With an optimally tuned hybrid (PBE-based, with a spin-orbit correction), we obtain for monoclinic InTeO₃Cl (P2₁/c) an excess of the minimum direct energy gap over E_g as predicted by the optimally tuned hybrid of 0.07 eV.
With r2SCAN, we obtain for tetragonal Hg₂K (I4/mmm) (no spin) a volume per atom of 31 Å³/atom. Experimentally, Hg2K (Imma) has a volume of 30.55 Å³/atom (diffraction).
With LDA, we obtain for rhombohedral Cu₄SrAs₂ (R3̄m) a calculated band gap of 0.0 eV.
Calculations on NaAlS2 (I-4m2) with r²SCANh yield a formation energy from the elements of -1.4 eV/atom.
With r2SCAN, we obtain for monoclinic Mg₂Na₂Si₂O₇ (C2) a formation energy from the elements of -2.8 eV/atom.
Calculations on monoclinic Fe₃Zn₂Ag₅O₁₀ (C2/m) (element: Fe) with PBEsol+U+V yield a mean U_LR of 7.79 eV, an average intersite interaction V with the ligands from linear-response theory of 1.19 eV and a d character of the VBM (PBEsol+U+V) of 38 %.
With r²SCAN+D4, we obtain for triclinic PH₃S (P1̄) a volume per atom of 15 Å³/atom.
Calculations on hexagonal ScRbCl₃ (P6₃/mmc) with r²SCAN+rVV10 yield a density of 3.00 g/cc, an energy relative to competing phases of 11 meV atom⁻¹, a cohesive energy of 4.11 eV/atom and a Fermi-level density of states of 0.34 per eV per atom.
Calculations on hexagonal Ag₄BaK (P6/mmm) with r2SCAN yield a formation energy from the elements of -0.1 eV/atom.
Calculations on tetragonal Ba₃La₂Al₂O₁₁ (I4/mmm) with r2SCAN yield a density of 6.12 g/cc and a cohesive energy of 5.89 eV/atom.
With r2SCAN, we obtain for monoclinic NaPaAs₂O₈ (C2/m) a calculated minimum vertical gap between the valence and conduction bands of 2.56 eV.
Calculations on tetragonal Fe₅TiSi₂ (P4/mmm) with r2SCAN yield a density of 7.28 g/cc, an energy relative to competing phases of 63 meV atom⁻¹, a cohesive energy of 4.97 eV/atom and a Fermi-level density of states of 0.44 per eV per atom.
With PBE, we obtain for filled beta-cristobalite-type TaCsN₂ a volume per atom of 22 Å³/atom.
With PBEsol, we obtain for cubic GaCuAc₂ (Fm3̄m) a formation energy from the elements of -0.2 eV/atom.
With r2SCAN, we obtain for trigonal HgTiB (P3̄m1) a density of 10.15 g/cc, an energy relative to competing phases of 12 meV atom⁻¹, a cohesive energy of 4.36 eV/atom and a Fermi-level density of states of 0.22 per eV per atom.
Calculations on triclinic Fe₂CuNaS₄ (P1̄) with r2SCAN yield a volume per atom of 20 Å³/atom.
Calculations on monoclinic Fe₂Mn₄ZnO₇ (C2) with r²SCAN+U yield a formation energy from the elements of -1.8 eV/atom.
With r2SCAN, we obtain for RuIrCu2Zn4 (Amm2) a formation energy from the elements of -0.1 eV/atom.
Calculations on monoclinic MnLi₂F₄ (P2₁/c) with r²SCAN+U yield a volume per atom of 11 Å³/atom.
With r2SCAN, we obtain for NiTiN2 (R-3m) a formation energy from the elements of -0.9 eV/atom.
Calculations on rhombohedral Rh₂Y₃As₂ (R3̄m) with PBE yield a formation energy from the elements of -1.1 eV/atom.
Calculations on monoclinic MnCuNa₂Cl₆ (P2₁/c) with r²SCAN+rVV10 yield a min(E_non-FM) − E_FM of -7 meV per magnetic atom.
Calculations on As2SeS2 (Cmc21) with HSE06 yield a calculated band gap of 2.2 eV. Experimentally, As2SeS2 (amorphous) has an optical gap of 1.79 eV (298 K, photon energy where absorption coefficient is about 8 cm-1, optical transmission).
With r²SCAN+rVV10, we obtain for Fe(OH)2Cl (C2/m) a formation energy from the elements of -1.2 eV/atom.